{"formula": "Fe2CrAs6", "sg": "P2/m", "xc": "GGA-PBE", "volume [Å³ per atom]": 15.9}
{"formula": "InCuTe2", "sg": "P3m1", "xc": "GGA-PBE", "volume [Å³ per atom]": 31.1, "measured": "InCuTe2 (I-42d): volume 29.33 Å³/atom (diffraction)"}
{"formula": "In8GeSiO16", "sg": "P-1", "case": "at 4 GPa", "xc": "MACE-MPA-0+D3(BJ) (machine-learned potential)", "volume [Å³ per atom]": 12.6}
{"formula": "Cd2SeTe", "sg": "R3m", "xc": "GGA-PBE", "volume [Å³ per atom]": 33.5}
{"formula": "fluorite-type CoSi2", "case": "(110)-plane biaxial strain: -1.6%", "xc": "GFN1-xTB (tight binding)", "volume [Å³ per atom]": 13.5, "measured": "unstrained CoSi2 (Fm-3m): volume 12.87 Å³/atom (diffraction)"}
{"formula": "ZnGeAs2", "sg": "P-4m2", "xc": "PET-OMAD-S (machine-learned potential)", "volume [Å³ per atom]": 22.5, "measured": "ZnGeAs2 (I-42d): volume 22.40 Å³/atom (diffraction)"}
{"formula": "ZnSnS2", "sg": "P-4m2", "xc": "r2SCAN meta-GGA", "volume [Å³ per atom]": 25.6}
{"formula": "SbAl3P3As", "sg": "Pmm2", "xc": "MACE-MPA-0 (machine-learned potential)", "volume [Å³ per atom]": 23.1}
{"formula": "pyrite-type NiS2", "sg": "Pa-3", "case": "(001)-plane biaxial strain: +2%", "xc": "DFT-LDA", "volume [Å³ per atom]": 13.9, "measured": "unstrained NiS2 (Pa-3): volume 15.24 Å³/atom (135 K, diffraction)"}
{"formula": "TaBiC2", "sg": "P3m1", "xc": "PBE+D3(BJ)", "volume [Å³ per atom]": 17.1}
{"formula": "InCuO", "sg": "Pma2", "xc": "optB88-vdW", "remark": "doubtful: it relaxed to a cell whose proportions differ from the given one's by over 8%", "volume [Å³ per atom]": 17.3}
{"formula": "Hf4Ti3N7", "sg": "C2/m", "case": "-1% uniaxial strain along [010]", "xc": "GGA-PBEsol", "volume [Å³ per atom]": 10.5}
{"formula": "MgSnP2C2", "sg": "Pmm2", "xc": "PET-OMAD-S (machine-learned potential)", "remark": "doubtful: it relaxed to a cell whose proportions differ from the given one's by over 8%", "volume [Å³ per atom]": 19.1}
{"formula": "Al2In5Sb7", "sg": "R3m", "xc": "MACE-MPA-0 (machine-learned potential)", "volume [Å³ per atom]": 34.3}
{"formula": "Sn5SSe2Te2", "sg": "Imm2", "case": "(100)-plane biaxial strain: +3%", "xc": "PET-OMat-S (machine-learned potential)", "volume [Å³ per atom]": 30.8}
{"formula": "GaCuSe2", "sg": "Pmn2_1", "case": "(100)-plane biaxial strain: +1%", "xc": "PET-MAD-S 1.6 (machine-learned potential)", "volume [Å³ per atom]": 22.3, "measured": "unstrained GaCuSe2 (I-42d): volume 21.76 Å³/atom (293 K, diffraction)"}
{"formula": "Sr2N", "sg": "R-3m", "xc": "DFT-LDA", "volume [Å³ per atom]": 27.5}
{"formula": "B1 AgF", "xc": "SevenNet-0 (machine-learned potential)", "volume [Å³ per atom]": 15.8, "measured": "volume 14.89 Å³/atom (diffraction)"}
{"formula": "MoW2O9", "sg": "Cmmm", "case": "(001)-plane biaxial strain: +2%", "xc": "PET-MAD-S 1.6 (machine-learned potential)", "volume [Å³ per atom]": 15.5}
{"formula": "B2 LiMg", "xc": "LAK", "volume [Å³ per atom]": 20.3}
{"formula": "BiCu4As3S4", "sg": "Pm", "case": "(001)-plane biaxial strain: +1.6%", "xc": "GGA-PBEsol", "volume [Å³ per atom]": 20.3}
{"formula": "PbSn4S5", "sg": "I4/mmm", "case": "+0.8% biaxial strain in the (001) plane", "xc": "MACE-MPA-0 (machine-learned potential)", "volume [Å³ per atom]": 25.9}
{"formula": "Ga2CdO4 spinel", "xc": "r2SCAN meta-GGA", "volume [Å³ per atom]": 11.4}
{"formula": "TaTiN2", "sg": "P-6m2", "case": "at p = 4 GPa", "xc": "DFT-LDA", "volume [Å³ per atom]": 9.6}
{"formula": "SnZrPb2O6", "sg": "R3m", "xc": "DFT-LDA", "volume [Å³ per atom]": 13.8}
{"formula": "BeNa2SiO4", "sg": "Pc", "xc": "MACE-MPA-0 (machine-learned potential)", "volume [Å³ per atom]": 11.1, "measured": "BeNa2SiO4 (Pca21): volume 10.51 Å³/atom (diffraction)"}
{"formula": "ordered Hf0.5Ti0.5S2", "sg": "P-3m1", "case": "(0001)-plane biaxial strain: +1%", "xc": "optB88-vdW", "volume [Å³ per atom]": 21.2}
{"formula": "fcc Mo", "xc": "SevenNet-0 (machine-learned potential)", "volume [Å³ per atom]": 16.2, "measured": "Mo (Im-3m): volume 15.58 Å³/atom (diffraction)"}
{"formula": "WMg6TeO12", "sg": "R-3", "xc": "GGA-PBEsol", "volume [Å³ per atom]": 11.0}
{"formula": "SnSi2O6", "sg": "C222", "xc": "DFT-LDA", "volume [Å³ per atom]": 15.9}
{"formula": "Cd2MgO3", "sg": "Cmc2_1", "xc": "GGA-PBE", "volume [Å³ per atom]": 14.4}
{"formula": "AlGaInP3", "sg": "P3m1", "xc": "GGA-PBEsol", "volume [Å³ per atom]": 21.9}